DFT results

When RuAl (Pm-3m) is measured, the volume is 13.39 Å³/atom (diffraction). We ran optB86b-vdW on B2 ruthenium monoaluminide and found that its average volume per atom is 13.4 Å^3/atom.
Measurements on Na2CdGe2S6 (Cc) find a volume of 23.99 Å³/atom (296 K, diffraction). We ran RPBE on Na2CdGe2S6 in Cc (remark: it relaxed far from the starting structure) and found that its average volume per atom is 28.8 Å^3/atom.
As measured, ZrSiO4 (I41/amd) has a volume of 10.93 Å³/atom (diffraction). We ran B3LYP on zircon (ZrSiO4) and found that its average volume per atom is 11.1 Å^3/atom.
As measured, InNbO4 (P2/c) has a volume of 11.96 Å³/atom (diffraction). We ran optB88-vdW on InNbO4 (indium orthoniobate) in P2/c and found that its average volume per atom is 12.3 Å^3/atom.
As measured, MnSn2 (I4/mcm) has a volume of 20.13 Å³/atom (diffraction). When MnSn2 (manganese distannide) in I4/mcm is calculated with PBE+D3, the average volume per atom is 19.1 Å^3/atom.
Experimentally, K2O (Fm-3m) has a volume of 22.22 Å³/atom (diffraction). When antifluorite dipotassium monoxide is calculated with r2SCAN0, the average volume per atom is 21.1 Å^3/atom.
Experiment gives Cs2Cd3Te4 (Ibam) a volume of 37.08 Å³/atom (diffraction). When Cs2Cd3Te4 in Ibam is calculated with optB88-vdW, the average volume per atom is 38.7 Å^3/atom.
When CeOs4P12 in Im-3 is calculated with DFT-r2SCAN, the average volume per atom is 15.6 Å^3/atom.
In the lab, LuFeO3 (Pnma) shows a volume of 10.94 Å³/atom (diffraction). When orthorhombic LuFeO3 in Pnma is calculated with vdW-DF3-opt2, the average volume per atom is 10.9 Å^3/atom.
In the lab, Be3Al2Si6O18 (P6/mcc) shows a volume of 11.64 Å³/atom (diffraction). When beryl (Be3Al2Si6O18) is calculated with BLYP, the average volume per atom is 12.1 Å^3/atom.
In experiments on ZrCl4 (P2/c), the volume is 27.82 Å³/atom (diffraction). When ZrCl4 (zirconium chloride) in P2/c is calculated with SCAN, the average volume per atom is 28.5 Å^3/atom.
Experimentally, Ir (Fm-3m) has a volume of 14.15 Å³/atom (diffraction). When fcc Ir in Fm-3m is calculated with DFT-r2SCAN, the average volume per atom is 14.2 Å^3/atom.
Measurements on GdNi (Cmcm) find a volume of 20.62 Å³/atom (diffraction). When GdNi in Cmcm is calculated with BLYP, the average volume per atom is 21.6 Å^3/atom.
Experiment gives LaNi12B6 (Cmc21) a volume of 10.37 Å³/atom (diffraction). When LaNi12B6 in Cmc21 is calculated with HSEsol, the average volume per atom is 9.8 Å^3/atom.
Experiment gives LuIr2 (Fd-3m) a volume of 17.25 Å³/atom (diffraction). When cubic Laves phase LuIr2 is calculated with vdW-DF-cx, the average volume per atom is 17.1 Å^3/atom.
In experiments on Tl2Hg3Te4 (C2/c), the volume is 31.42 Å³/atom (293 K, diffraction). We ran revTPSS on Tl2Hg3Te4 in C2/c and found that its average volume per atom is 31.8 Å^3/atom.
As measured, NaSi3BO8 (P-1) has a volume of 11.33 Å³/atom (diffraction). We ran DFT-HSE06 on reedmergnerite (NaSi3BO8) and found that its average volume per atom is 11.5 Å^3/atom.
In the lab, FeB (Pnma) shows a volume of 8.23 Å³/atom (300 K, diffraction). We ran HSE06+D3 on β-FeB in Pnma and found that its average volume per atom is 8.5 Å^3/atom.
Experiment gives Na2CdGe2Se6 (Cc) a volume of 27.11 Å³/atom (296 K, diffraction). We ran r2SCAN0 on Na2CdGe2Se6 in Cc and found that its average volume per atom is 27.7 Å^3/atom.
In the lab, K2AgIn3Se6 (C2/c) shows a volume of 29.69 Å³/atom (293 K, diffraction). We ran DFT-PBEsol on K2AgIn3Se6 in C2/c and found that its average volume per atom is 29.9 Å^3/atom.
When Y3Al5O12 (Ia-3d) is measured, the volume is 10.77 Å³/atom (293 K, diffraction). We ran BLYP on YAG (yttrium aluminium garnet) in Ia-3d and found that its average volume per atom is 11.3 Å^3/atom.
Experiment gives CaWO4 (I41/a) a volume of 13.03 Å³/atom (diffraction). We ran AM05 on tetragonal calcium wolframate and found that its average volume per atom is 13.0 Å^3/atom.
As measured, CuI (F-43m) has a volume of 29.08 Å³/atom (diffraction). When gamma-CuI in F-43m is calculated with PET-OMat (a learned potential that was trained on PBE), at its own relaxed structure and not DFT's, the average volume per atom is 27.9 Å^3/atom.
Experimentally, PbO2 (P42/mnm) has a volume of 13.87 Å³/atom (diffraction). When plattnerite (plumbic oxide) is calculated with vdW-DF2, the average volume per atom is 15.9 Å^3/atom.
In experiments on CdIn2Te4 (I-4), the volume is 34.10 Å³/atom (diffraction). We ran r2SCAN+D3 on defect chalcopyrite cadmium indium telluride in I-4 and found that its average volume per atom is 35.4 Å^3/atom.
Experiment gives Co2VGa (Fm-3m) a volume of 12.08 Å³/atom (diffraction). We ran vdW-DF3-opt2 on Heusler Co2VGa and found that its average volume per atom is 11.7 Å^3/atom.
In experiments on SrCO3 (Pnma), the volume is 12.84 Å³/atom (diffraction). We ran optB88-vdW on strontianite (SrCO3) in Pnma and found that its average volume per atom is 12.9 Å^3/atom.
When Rh2O3 (dirhodium trioxide) in R-3c is calculated with r2SCAN+D3, the average volume per atom is 10.5 Å^3/atom.
In the lab, BaF2 (Fm-3m) shows a volume of 19.86 Å³/atom (diffraction). We ran DFT-r2SCAN on cubic barium difluoride and found that its average volume per atom is 20.1 Å^3/atom.
As measured, Ti2O3 (R-3c) has a volume of 10.53 Å³/atom (diffraction). We ran DFT-PBEsol on corundum-type dititanium trioxide and found that its average volume per atom is 10.2 Å^3/atom.
We ran DFT-PBEsol on Nd3Ga3Ge2O10S3 in P-62c and found that its average volume per atom is 15.2 Å^3/atom.
As measured, CuGaS2 (I-42d) has a volume of 18.75 Å³/atom (diffraction). We ran PBE0 on chalcopyrite copper thiogallate and found that its average volume per atom is 18.9 Å^3/atom.